DFT results

| compound | symmetry | case | method | remark | result | experiment |
|---|---|---|---|---|---|---|
| rhombohedral MnS2 (manganese disulfide) | No. 166 | - | rev-vdW-DF2 | - | volume 19.0 A^3/atom | MnS2 (Pa-3): volume 18.76 Å³/atom (diffraction) |
| monoclinic SnGeSiO6 | No. 3 | - | SevenNet-l3i5 (machine-learned potential) | - | minimum optical phonon frequency ω_min at the Γ point (imaginary modes negative) -96.87 1/cm | - |
| orthorhombic intermetallic CoPt2Fe | No. 47 | - | DFT (LDA) | doubtful: the average over energy may be far from the value at the Fermi level itself, and can even change the other way | density of states N(E) averaged over approximately E_F ± 0.2 eV 1.095 states/eV per atom | - |
| La2MnSiO6 | P4/mmm | - | MACE-MPA-0 (machine-learned potential) | - | single-crystal elastic constant C44 39.25 GPa; Hill-averaged Poisson ratio 0.328; longitudinal wave speed c_L in a polycrystal 6.115 km s⁻¹; aggregate shear-wave velocity V_S 3.096 km s⁻¹; θ_D from elastic constants 454.1 K | - |
| Pb2ZrTiO6 | Pmm2 | +1.5% uniaxial strain along [100] | DFT-PBEsol | - | calculated VBM–CBM gap 2.29 eV | - |
| B2 MgAu | - | - | DFT-PBEsol | without LO-TO splitting | highest Γ-point phonon frequency 206 1/cm | - |
| tetragonal magnesium zinc oxide (MgZn2O3) | No. 119 | +2.4% (001) biaxial strain, out-of-plane dimension fixed | vdW-DF-C09 | - | energy difference ΔE with respect to the unstrained lattice 11.72 meV atom⁻¹; mean in-plane normal stress in the tension-positive convention 6.183 GPa | - |
| 2H-silicon carbide | - | ε_biax = -2% in the (0001) plane | DFT-PBE | - | energy difference ΔE with respect to the unstrained lattice 16.37 meV atom⁻¹; mean in-plane normal stress in the tension-positive convention -12.72 GPa | - |
| CdI2-type FeBr2 | P-3m1 | - | DFT (LDA) | - | magnetic moment 0.00 μB per atom | saturation moment per atom 1.416 μB (in a saturating field, 4.2 K, magnetization above the metamagnetic transition at 3.15 T) |
| SnPbSSe | - | sheet, +0.75% biaxial strain in its plane | DFT (LDA) | - | calculated VBM–CBM gap 1.21 eV | - |
| α-cesium lead bromide | - | - | DFT-PBEsol | - | directional harmonic mean hole mass ⟨1/m_h*⟩⁻¹ 0.134 m₀ | CsPbBr3 (Pnma): hole mass 0.26 m_e (angle-resolved photoelectron spectroscopy) |
| monoclinic Ge2Sn4S3Se3 | No. 10 | - | DFT-PBEsol | - | volume 23.4 A^3/atom | - |
| tetragonal strontium zirconium titanium oxide (Sr2ZrTiO6) | No. 87 | +3% (110) biaxial strain, out-of-plane dimension fixed | DFT-PBEsol | - | average nearest-neighbor distance ⟨d_NN⟩ 2.137 Å; shortest O nearest-neighbour distance 1.951 Å; maximum distance from O to its first-shell neighbors 2.132 Å | - |
| MoO3 (molybdenum trioxide) | - | sheet, +1.5% in-plane biaxial strain | DFT-PBEsol | - | VBM depth below vacuum 8.58 eV | - |
| dolomite-type CaB2SnO6 | - | - | LAK | - | volume 11.1 A^3/atom | volume 10.96 Å³/atom (diffraction) |
| B1 indium nitride | - | - | DFT-PBEsol | - | bulk modulus K 180 GPa | bulk modulus 170 GPa (rocksalt) |
| rhombohedral Zr2CN | No. 166 | - | DFT-PBEsol | - | density of states N(E) averaged over approximately E_F ± 0.2 eV 0.253 states/eV per atom; average Fermi velocity 8.163 10⁵ m/s | - |
| cubic lead niobium oxide (PbNbO3) | No. 221 | - | MACE-MPA-0 (machine-learned potential) | - | bulk modulus K 176 GPa | - |
| monoclinic Pt8Ge3Si5 | No. 6 | +1% (001) biaxial strain, out-of-plane dimension fixed | SevenNet-l3i5 (machine-learned potential) | - | energy difference ΔE with respect to the unstrained lattice 2.949 meV atom⁻¹; mean in-plane normal stress in the tension-positive convention 2.866 GPa | - |
| trigonal aluminum lutetium oxide (AlLuO3) | No. 156 | in the ScLuO3 lattice | DFT-PBE | - | average nearest-neighbor distance ⟨d_NN⟩ 1.991 Å; mean distance between the aluminum site and the 4 closest atoms 1.956 Å | - |
| Cd5Se2Te3 | R3m | - | DFT-PBE | - | volume 33.8 A^3/atom | - |
| cubic strontium titanate | No. 221 | +3% strain along [111], no Poisson relaxation | DFT-PBE | - | average nearest-neighbor distance ⟨d_NN⟩ 2.150 Å; shortest O nearest-neighbour distance 1.991 Å; maximum distance from O to its first-shell neighbors 1.991 Å | - |
| rhombohedral SbFeNi2O6 | No. 146 | ε_biax = -2% in the (0001) plane | DFT-PBE | - | a-axis length 5.007 Å; length of lattice vector c 14.12 Å; calculated density 6.351 g cm⁻³; average nearest-neighbor distance ⟨d_NN⟩ 1.957 Å; shortest O nearest-neighbour distance 1.921 Å; maximum distance from O to its first-shell neighbors 2.171 Å | - |
| rhombohedral intermetallic NiRu | No. 166 | - | DFT-PBE | - | density of states N(E) averaged over approximately E_F ± 0.2 eV 1.526 states/eV per atom; average Fermi velocity 3.061 10⁵ m/s | - |
| InGaTeSe | P2/m | at 3 GPa | PET-OMat-S (machine-learned potential) | - | volume 24.9 A^3/atom | - |
| orthorhombic ZrSi2O6 | No. 21 | - | DFT-PBE | doubtful: it includes the strain energy of another functional's geometry | E_form -2.96 eV/atom | - |
| monoclinic Sn2SSe3 | No. 10 | - | HSE06@PBE | doubtful | calculated smallest valence-to-conduction band gap at the same k-point 1.359 eV | - |
| tetragonal cesium silver oxide (CsAgO) | No. 139 | ε_biax = +1% in the (001) plane | DFT-HSE06 | - | calculated smallest valence-to-conduction band gap at the same k-point 2.674 eV | - |
| orthorhombic Ga2AlSbAs2 | No. 44 | - | DFT-PBEsol | - | calculated density 4.897 g cm⁻³; average nearest-neighbor distance ⟨d_NN⟩ 2.501 Å; a-axis length 4.125 Å; b-axis length 4.127 Å; length of lattice vector c 17.45 Å; mean distance between the antimony site and the 4 closest atoms 2.613 Å | - |
| orthorhombic hafnium tantalum niobium carbide (HfTa2NbC4) | No. 65 | uniaxial [100] strain of +1.5% | DFT-PBEsol | - | density of states N(E) averaged over approximately E_F ± 0.2 eV 0.311 states/eV per atom | - |
| trigonal CsScMoWO8 | No. 156 | - | RPBE | - | volume 22.9 A^3/atom | - |
| antifluorite sodium sulfide | No. 225 | ε_biax = +1% in the (001) plane | DFT-PBE | - | energy difference ΔE with respect to the unstrained lattice 0.491 meV atom⁻¹; mean in-plane normal stress in the tension-positive convention 0.597 GPa | - |